{"formula": "CoPtMn", "sg": "Imm2, No. 44", "xc": "PBEsol+SOC", "remark": "doubtful", "near-Fermi-level density of states (DOS, window half-width ≈ 0.2 eV) [states/eV per atom]": 1.265, "largest atomic spin magnetic moment [μB]": 2.227, "maximum absolute site-resolved orbital moment m_orb [μB]": 0.048}
{"formula": "CaPtTe", "sg": "I4_1md, No. 109", "xc": "r2SCAN+SOC", "average volume per atom [Å^3/atom]": 24.9}
{"formula": "zirconium diselenide", "sg": "C2/m, No. 12", "xc": "PBEsol", "ΘD (elastic) [K]": 261.4}
{"formula": "K2Ag2ZrSe4", "sg": "C2/m, No. 12", "xc": "HSE06", "calculated lowest direct bandgap [eV]": 0.854}
{"formula": "ordered Sc0.5Ga0.5BN2", "sg": "Cmmm, No. 65", "xc": "PBEsol", "remark": "without LO-TO splitting", "highest optical phonon frequency at Γ [cm^-1]": 848}
{"formula": "TaNbCo2Si2", "sg": "P-4m2", "case": "+1.5% biaxial strain in the (001) plane", "xc": "MACE-MPA-0 (machine-learned potential)", "energy relative to the unstrained structure [meV atom⁻¹]": 6.279, "mean in-plane stress (negative in compression) [GPa]": 4.362}
{"formula": "Zn6STe5", "sg": "C222, No. 21", "xc": "PET-OMAD-S (machine-learned potential)", "average volume per atom [Å^3/atom]": 26.4}
{"formula": "K2NiF4-type Ca2SiO4", "sg": "I4/mmm", "xc": "BEEF-vdW", "remark": "without LO-TO splitting", "highest optical phonon frequency at Γ [cm^-1]": 683}
{"formula": "Ir2PdLi3", "sg": "Cmmm, No. 65", "xc": "r2SCAN", "remark": "doubtful", "b [Å]": 12.73}
{"formula": "ordered In0.5Ga0.5P0.5Sb0.25As0.25", "sg": "P2, No. 3", "xc": "MACE-MPA-0 (machine-learned potential)", "polycrystalline longitudinal elastic wave velocity vl [km s⁻¹]": 4.390, "polycrystalline shear wave velocity [km s⁻¹]": 2.339, "ΘD (elastic) [K]": 260.7}
{"formula": "LaAu5F8", "sg": "I-4m2, No. 119", "xc": "PBEsol", "remark": "doubtful", "static relative permittivity": 9.7}
{"formula": "PdNi2Zn", "sg": "P4/mmm, No. 123", "xc": "r2SCAN", "remark": "without LO-TO splitting", "highest optical phonon frequency at Γ [cm^-1]": 256}
{"formula": "ordered Ta0.75Nb0.25Te2", "sg": "R-3m, No. 166", "xc": "HSE06+D3(BJ)", "remark": "without LO-TO splitting", "highest optical phonon frequency at Γ [cm^-1]": 265}
{"formula": "In2Ga3P3Te2Se", "sg": "Pmm2, No. 25", "xc": "r2SCAN", "formation energy per atom [eV atom⁻¹]": -0.45}
{"formula": "MnO", "sg": "R3m", "xc": "r2SCAN", "average volume per atom [Å^3/atom]": 12.9, "expt.": "MnO (Fm-3m): volume 10.97 Å³/atom (diffraction)"}
{"formula": "LuH2I", "sg": "R-3m", "xc": "optPBE-vdW", "C13 [GPa]": 6.03, "C33 [GPa]": 40.52, "C44 [GPa]": 6.28, "Poisson's ratio (Hill)": 0.267}